Task: estimate the AM05 result for Au substituting for Co in Co2Ag (P-3m1) (12.5% Au).
Answer: density of states within about 0.4 eV of the Fermi level 0.988 states/eV per atom, spin polarisation near the Fermi level -65.49 %, net spin moment of the cell 11.88 μB and largest spin moment on one atom 1.727 μB

In the lab, bulk InP (sphalerite, F-43m) shows a band gap of 1.35 eV (at Γ).
Task: estimate the r2SCAN result for a (110)-oriented surface of cubic indium phosphide (F-43m, no. 216) (10.4 Å film).
Answer: computed smallest direct gap 1.539 eV

Task: estimate the WC result for a (110) surface slab of FeCo (about 8 Å thick, with Pt for the outermost Fe).
Answer: density of states within about 0.2 eV of the Fermi level 1.052 states/eV per atom, spin polarisation near the Fermi level -66.42 % and largest spin moment on one atom 2.804 μB

Task: estimate the LDA result for BiSb3Se4Te2 (Pm, no. 6).
Answer: computed band gap 0.18 eV

Q: What does PBE give for a (100)-oriented surface of AlGaInSb3 (Imm2, no. 44) (6.7 Å film) (remark: doubtful: it includes the strain energy of another functional's geometry)?
A: The surface energy is 0.44 J/m2.

Task: estimate the PBEsol result for vanadium replacing Mn in beta-manganese dioxide (1 in 8).
Answer: substitution energy -2.32 eV

Q: What does PBE give for WSSe (P3m1, no. 156) (remark: doubtful: it includes the strain energy of another functional's geometry)?
A: The energy of formation is -0.68 eV/atom.

Q: What does PBEsol give for ZnHgCdTe3 (P1, no. 1) (remark: doubtful: the gap is so narrow that the bands may be inverted)?
A: The mean electron mass is 0.03 m_e.

Task: estimate the PBE result for a (100)-oriented surface of ZrGa2-type Al2Ti (5.9 Å film) (remark: doubtful: it includes the strain energy of another functional's geometry).
Answer: surface energy 1.81 J/m2

In experiments on NaNbO3 (R-3), the volume is 12.83 Å³/atom (diffraction).
Task: estimate the LDA result for ilmenite-type NaNbO3 (R-3).
Answer: volume 12.3 Å³/atom

Q: What does PBEsol give for a (11-20)-oriented surface of LiNbO3-type lithium tantalate (10.3 Å film)?
A: The electron affinity is 3.37 eV.

Task: estimate the PBEsol result for Pt replacing Ni (Pt_Ni) in CaF2-type nickel disilicide (1 in 8).
Answer: substitution energy 0.12 eV

Q: What does PBEsol give for SnO2 (P6422) (remark: doubtful)?
A: The hole mass (harmonic mean over directions) is 5.824 m_e.

Measurements on the (110) surface of InAs (F-43m) find an electron affinity of 4.9 eV (single crystal, (110) face, photoelectric threshold minus gap).
Q: What does HSE06+D3(BJ) give for the (110) surface of zinc-blende InAs (F-43m) (6.6 Å film)?
A: The electron affinity is 4.17 eV.

Task: estimate the PET-OMAD-S (machine-learned potential) result for ordered Hf0.25Zr0.5Ti0.25Si0.75Ge0.25 (Pm, no. 6).
Answer: transverse speed of sound in a polycrystal 3.498 km/s and elastic Debye temperature 451.2 K

Task: estimate the PBEsol result for Cu replacing Pd (Cu_Pd) in CoPdO2 delafossite (25% Cu).
Answer: density of states within about 0.4 eV of the Fermi level 0.348 states/eV per atom

Task: estimate the PBE result for neutral Sb on the Zn site (Sb_Zn) (site 5 of 6) in GaZn2Li2Sb (Pm, no. 6) (36-atom cell, from the pure elements).
Answer: defect formation energy 0.70 eV

Task: estimate the optB86b-vdW result for Si2GeP4 (P21/m, no. 11) (remark: doubtful: it includes the strain energy of another functional's geometry).
Answer: energy of mixing from Si3P4 and Ge3P4 in the P63/m structure 6.393 meV/atom

Q: What does optB86b-vdW give for a (001)-oriented surface of tetragonal scheelite bismuth vanadate (5.8 Å film) (remark: doubtful: it includes the strain energy of another functional's geometry)?
A: The surface energy is 0.56 J/m2.

Q: What does r2SCAN give for a (001)-oriented surface of ordered Zr0.2Ti0.8N (I4/m, no. 87) (8.6 Å film)?
A: The work function is 2.47 eV.

Q: What does GFN1-xTB (tight binding) give for MgCdGa4O8 (R3m)?
A: The volume is 11.4 Å³/atom.

Q: What does LDA give for a two-dimensional (2D) nanosheet of 4H(b)-tantalum diselenide (1 layer)?
A: The work function is 4.92 eV.

Task: estimate the revPBE result for ordered Sn1.5Ge1.5N4 (Pm, no. 6) (remark: doubtful: it includes the strain energy of another functional's geometry).
Answer: energy of formation 0.36 eV/atom

Task: estimate the RPBE result for a (100)-oriented surface of VTiSi2 (Immm, no. 71) (3.4 Å film).
Answer: work function 3.54 eV